crystal; space group; case; experiment; theory; remark; result
ordered Hg0.25Zn0.75S; Pm, no. 6; phosphorus substitutional on sulfur (site 3 of 4), 1-in-16 replacement; -; HSE; -; "calculated maximum gap around the Fermi energy 2.155 eV; calculated highest occupied to lowest unoccupied eigenvalue gap 0.000 eV"
CdZn3S2Te2; P-4m2; As substituting for Te, 1 in 8; -; HSE; -; "calculated maximum gap around the Fermi energy 1.412 eV; calculated highest occupied to lowest unoccupied eigenvalue gap 0.000 eV"
NaBaBO3; C2/m, no. 12; neutral barium vacancy, periodic cell with 48 atoms; -; DSH; doubtful: the k-mesh, or the interpolation on it, may be too coarse; "calculated maximum gap around the Fermi energy 4.861 eV; calculated highest occupied to lowest unoccupied eigenvalue gap 0.842 eV"
HfSn2GeO8; Immm, no. 71; neutral germanium antisite on the tin site, periodic cell with 24 atoms; -; SCAN; -; "calculated maximum gap around the Fermi energy 1.791 eV; calculated highest occupied to lowest unoccupied eigenvalue gap 1.791 eV"
AgHgSI; P212121; Te substituting for I, 1 in 8; -; HSE; -; "calculated maximum gap around the Fermi energy 1.856 eV; calculated highest occupied to lowest unoccupied eigenvalue gap 0.000 eV"
Ba2OsBiO6; R-3, no. 148; sulfur substitutional on oxygen, 1-in-18 replacement; -; HSE; not the ground state; "calculated maximum gap around the Fermi energy 1.960 eV; calculated highest occupied to lowest unoccupied eigenvalue gap 1.960 eV; maximum site-projected spin moment 1.668 Bohr magnetons"
MgCd6Te7; R3m, no. 160; aluminum substitutional on cadmium (site 1 of 6), 1-in-18 replacement; -; GGA-PBEsol; -; "calculated maximum gap around the Fermi energy 0.525 eV; calculated highest occupied to lowest unoccupied eigenvalue gap 0.000 eV"
BaMg2FeH8; P-3m1, no. 164; -; -; HSE12; -; "calculated maximum gap around the Fermi energy 4.239 eV; calculated highest occupied to lowest unoccupied eigenvalue gap 4.239 eV"
beryllium dihydride (BeH2); I-42d, no. 122; neutral fluorine interstitial, periodic cell with 48 atoms; -; r²SCAN; -; "calculated maximum gap around the Fermi energy 2.826 eV; calculated highest occupied to lowest unoccupied eigenvalue gap 0.000 eV"
HfZr3S4Se4; P3m1; neutral S vacancy (next to 1 Hf and 2 Zr), 36-atom cell; -; N12; -; "calculated maximum gap around the Fermi energy 0.931 eV; calculated highest occupied to lowest unoccupied eigenvalue gap 0.000 eV"
InAl4P4As; R3m; neutral As vacancy, 40-atom cell; -; HISS; doubtful; "calculated maximum gap around the Fermi energy 0.860 eV; net spin magnetic moment per cell 0.500 Bohr magnetons; maximum site-projected spin moment 0.055 Bohr magnetons"
Rb2NaMnH6; P-3m1, no. 164; neutral rubidium vacancy, periodic cell with 60 atoms; -; r2SCAN+rVV10; -; "calculated maximum gap around the Fermi energy 1.462 eV; calculated highest occupied to lowest unoccupied eigenvalue gap 0.000 eV"
aluminium nitride (AlN); R3m, no. 160; carbon substitutional on nitrogen (site 2 of 5), 1-in-35 replacement; undoped AlN (wurtzite, P63mc): band gap 6.2 eV (300 K, direct); RS-DDH; -; "calculated maximum gap around the Fermi energy 2.945 eV; calculated highest occupied to lowest unoccupied eigenvalue gap 2.247 eV; net spin magnetic moment per cell 1 Bohr magnetons; maximum site-projected spin moment 0.436 Bohr magnetons"
NaSrVF6; P312, no. 149; neutral fluorine self-interstitial, periodic cell with 27 atoms; -; PBE0; doubtful; calculated maximum gap around the Fermi energy 3.103 eV
KAsSe2; Cc, no. 9; sulfur substitutional on selenium (site 2 of 4), 1-in-16 replacement; -; HSE; -; "calculated maximum gap around the Fermi energy 2.344 eV; calculated highest occupied to lowest unoccupied eigenvalue gap 2.344 eV"
RbKSe5; Cm, no. 8; -; -; HSE; -; "calculated maximum gap around the Fermi energy 1.545 eV; calculated highest occupied to lowest unoccupied eigenvalue gap 1.545 eV"
PdTl2F6; P-3m1; -; -; HSE12; -; "calculated maximum gap around the Fermi energy 4.160 eV; calculated highest occupied to lowest unoccupied eigenvalue gap 4.160 eV"
BeZn3Te4; P3m1, no. 156; silver substitutional on beryllium, 1-in-4 replacement; -; GGA-PBEsol; -; "calculated maximum gap around the Fermi energy 1.352 eV; calculated highest occupied to lowest unoccupied eigenvalue gap 0.000 eV"
SnTiO3; P-1, no. 2; bismuth substitutional on tin, 1-in-6 replacement; undoped SnTiO3 (R-3): band gap 1.82 eV (powder, diffuse reflectance); LDA; -; "calculated maximum gap around the Fermi energy 2.044 eV; calculated highest occupied to lowest unoccupied eigenvalue gap 0.023 eV"
NaBaIrH6; F-43m, no. 216; neutral sodium antisite on the iridium site, periodic cell with 72 atoms; -; HSE; -; "calculated maximum gap around the Fermi energy 3.066 eV; calculated highest occupied to lowest unoccupied eigenvalue gap 0.625 eV; net spin magnetic moment per cell 2 Bohr magnetons; maximum site-projected spin moment 0.242 Bohr magnetons"
SrBi2O4; C2/m, no. 12; -; -; HISS; -; "calculated maximum gap around the Fermi energy 4.231 eV; calculated highest occupied to lowest unoccupied eigenvalue gap 4.231 eV"
KRhTe2; R3m; -; -; HISS; -; "calculated maximum gap around the Fermi energy 1.186 eV; calculated highest occupied to lowest unoccupied eigenvalue gap 1.186 eV"
RaMnTeO6; P312, no. 149; -; -; sX-LDA; -; "calculated maximum gap around the Fermi energy 2.626 eV; calculated highest occupied to lowest unoccupied eigenvalue gap 2.626 eV; maximum site-projected spin moment 3.674 Bohr magnetons"
BaTlAs; P3m1, no. 156; -; -; GGA-PBEsol; -; "calculated maximum gap around the Fermi energy 0.968 eV; calculated highest occupied to lowest unoccupied eigenvalue gap 0.968 eV"